Calculated properties

According to PBEsol, cubic WNb in Pm-3m has a unit-cell parameter a of 3.204 Å, a density of 13.97 g/cm3 and a mean distance to the closest neighbouring atom of 2.775 Å.
Experimentally, CrPO4 (Cmcm) has an ordered moment of 2.55 μB (for Cr, 5 K, powder neutron diffraction). At the PBE0 level, beta-CrPO4 (remark: not the ground state) shows a maximum atom-resolved spin moment of 2.892 Bohr magnetons.
According to PET-MAD-S 1.6 (machine-learned potential), TaNbN2 in P-6m2 has a shear modulus (VRH average) of 184.3 GPa, a Hill Young's modulus EH of 445.9 GPa, a C11 of 492.2 GPa, a C12 of 180.3 GPa, a C13 of 92.15 GPa and a C33 of 589.9 GPa.
According to GW (G₀W₀@PBE), rhombohedral GaInSc2O6 in R3 has a computed lowest direct band-gap energy E_dir of 4.947 eV.
In the lab, InAs (F-43m) shows a bulk modulus of 58 GPa (300 K). According to PBE, WZ InAs has a bulk modulus B0 of 48 GPa.
At the PBE level, an atomically thin sheet of Hf4S5Te2Se shows a mean distance to the closest neighbouring atom of 2.613 Å, a vertical height h between the lowest and highest atoms of 3.568 Å, a unit-cell parameter a of 3.723 Å, a lattice parameter b of 12.91 Å and an average Hf-site bond length (6 nearest neighbors) of 2.655 Å.
At the PET-MAD-S 1.6 (machine-learned potential) level, W2Ge3C5 in I-4m2 shows a bulk modulus B0 of 193 GPa.
According to PET-MAD-S 1.6 (machine-learned potential), cubic TlLi in Fd-3m has a C11 of 25.56 GPa, a C12 of 31.28 GPa and a C44 of 11.44 GPa.